| Compound | Symmetry | Case | Method | Remark | Result | experimental value |
|---|---|---|---|---|---|---|
| orthorhombic MnNbB2 | Amm2, no. 38 | ferromagnetic | DFT-r2SCAN | - | DOS within ~0.4 eV of EF 0.304 states/eV per atom; spin polarization P close to the Fermi level 4.35 %; largest local magnetic moment (spin contribution) 2.887 μ_B | - |
| tetragonal HgAu2SiTe4 | I-42m, no. 121 | - | DFT-HSE06 | - | calculated band gap 0.0 eV | - |
| 1T-tantalum diselenide | - | ε_biax = -3% in the (0001) plane, all other strains zero | PBE+D3(BJ) | - | calculated band gap 0.0 eV | unstrained TaSe2 (P63/mmc): band gap 0 eV (a metal, no gap) |
| cubic SnAl2PbO6 | Fm-3m, no. 225 | - | PET-OMat-S (machine-learned potential) | without LO-TO splitting | ω_max(Γ) 756 1/cm | - |
| hexagonal RhLi | P-6m2, no. 187 | in the unit cell of LiPt | DFT-PBE | doubtful | ⟨vF⟩ 3.108 10⁵ m/s; intraband plasma frequency ωp (E ∥ c) 0.853 eV; ρ0λ along c 299.1 10⁻¹⁶ Ω m² | - |
| rutile titania | P42/mnm, no. 136 | +0.75% isotropic strain within the (001) plane | PBE0 | - | calculated band gap 4.0 eV | unstrained TiO2 (rutile, P42/mnm): band gap 3.0 eV (bulk) |
| TiBr3 (titanium tribromide) | - | nanosheet | r2SCAN+rVV10 | - | conduction band minimum below the vacuum level 4.9 eV | - |
| rhombohedral Li4PCl | R-3m, no. 166 | -3% isotropic strain within the (0001) plane | LDA (VWN) | - | calculated band gap 0.5 eV | - |
| gamma′-PdFe3N | - | - | DFT-PBE | - | DOS within ~0.2 eV of EF 0.841 states/eV per atom; spin polarization P close to the Fermi level -68.69 %; largest local magnetic moment (spin contribution) 2.613 μ_B | - |
| rhombohedral Ru4GeSi3 | R3, no. 146 | in the unit cell of Fe4GeSi3 | DFT-PBEsol | - | average nearest-neighbor distance ⟨dNN⟩ 2.316 Å; mean bond length between the Ru site and its 13 nearest neighbours 2.556 Å | - |
| orthorhombic Sn2Au3Co3 | Pmm2, no. 25 | - | DFT-PBE | doubtful: it includes the strain energy of another functional's geometry | heat of formation 0.2 eV atom⁻¹ | - |
| rhombohedral TiAlCN | R3m, no. 160 | - | DFT-PBE | - | heat of formation -0.8 eV atom⁻¹ | - |
| trigonal BiCuO2 | P3m1, no. 156 | - | PBE+U+D3(BJ) | - | directional harmonic mean hole mass ⟨1/mh*⟩⁻¹ 0.532 m0 | - |
| B2 NiAl | Pm-3m | +1.5% biaxial strain in the (111) plane | DFT-PBEsol | - | DOS within ~0.2 eV of EF 0.422 states/eV per atom; ⟨vF⟩ 6.961 10⁵ m/s; strain energy 5.997 meV atom⁻¹; average in-plane normal stress (+ tensile, − compressive) 5.711 GPa | - |
| trigonal W2S3Se | P3m1, no. 156 | - | rVV10 | - | heat of formation -0.8 eV atom⁻¹ | - |
| rhombohedral Sn2Cu3Pd3 | R-3m, no. 166 | - | LAK | - | DOS within ~0.2 eV of EF 0.283 states/eV per atom | - |
| chalcopyrite copper gallium selenide | - | +0.8% isotropic strain within the (001) plane | DFT-PBEsol | - | average volume per atom 22 A^3/atom | unstrained CuGaSe2 (I-42d): volume 21.76 Å³/atom (293 K, diffraction) |
| zinc-blende cadmium telluride | F-43m, no. 216 | -1.6% [001] uniaxial strain | Stillinger-Weber (force field) | - | strain energy 0.889 meV atom⁻¹; uniaxial stress σ (positive in tension) -0.512 GPa | - |
| rhombohedral SnSi3 | R3m, no. 160 | - | DFT-PBEsol | - | average volume per atom 23 A^3/atom | - |
| ZrO2 | P42/nmc | -0.5% biaxial strain in the (001) plane | DFT-r2SCAN | - | calculated band gap 4.7 eV | unstrained ZrO2 (tetragonal, P42/nmc): band gap 5.8 eV |
| orthorhombic SnCoCuAg | Pmm2, no. 25 | - | DFT-PBEsol | - | average volume per atom 15 A^3/atom | - |
| monoclinic VNi3AsO8 | C2/m, no. 12 | - | PBE+U | - | lattice constant a 11.47 Å; cell length b 6.011 Å; c-axis lattice parameter 8.314 Å; interaxial angle β in the conventional cell 90.10 ° | - |
| orthorhombic MgCaAsI | Pmm2, no. 25 | - | DFT-PBEsol | doubtful | mean clamped-ion dielectric constant 5.472; n_avg (long-wavelength limit, mean over directions) 2.339 | - |
| orthorhombic Ti3NbSi4 | Pmmm, no. 47 | - | PW91 | - | DOS within ~0.2 eV of EF 0.618 states/eV per atom | - |
| trigonal Ge5C | P3m1, no. 156 | - | SCAN | - | calculated band gap 0.0 eV | - |
| monoclinic VTaO5 | P21/m, no. 11 | -1% [100] uniaxial strain | DFT-r2SCAN | - | average volume per atom 13 A^3/atom | unstrained VTaO5 (Pnma): volume 16.19 Å³/atom (diffraction) |
| Na6Cl5Br | Cmmm | -0.5% biaxial strain in the (010) plane | DFT-PBE | - | longest Na–neighbour distance in the first coordination sphere 2.966 Å; strain component in the direction normal to (010) 0.246 % | - |
| monoclinic Ni2Pt2GeSi3 | Pm, no. 6 | +3.6% [001] uniaxial strain | DFT-PBE | - | DOS within ~0.2 eV of EF 0.304 states/eV per atom; strain energy 9.046 meV atom⁻¹; uniaxial stress σ (positive in tension) 5.557 GPa | - |
| fcc aluminum | - | - | EAM (force field) | - | average volume per atom 17 A^3/atom | volume 16.60 Å³/atom (diffraction) |
| Co3Cu3Al2 | R-3m | - | DFT-PBEsol | - | DOS within ~0.2 eV of EF 0.814 states/eV per atom; spin polarization P close to the Fermi level -43.82 %; largest local magnetic moment (spin contribution) 1.264 μ_B | - |
| NiAs-type SnIr | - | uniaxial [1-100] strain of +4.5%, laterally clamped | DFT-PBEsol | - | DOS within ~0.2 eV of EF 0.497 states/eV per atom; ⟨vF⟩ 6.293 10⁵ m/s | - |
| rhombohedral SnCaNCl | R3m, no. 160 | in the unit cell of PbSnNCl | PBE+D3(BJ) | - | calculated direct band gap 1.386 eV | - |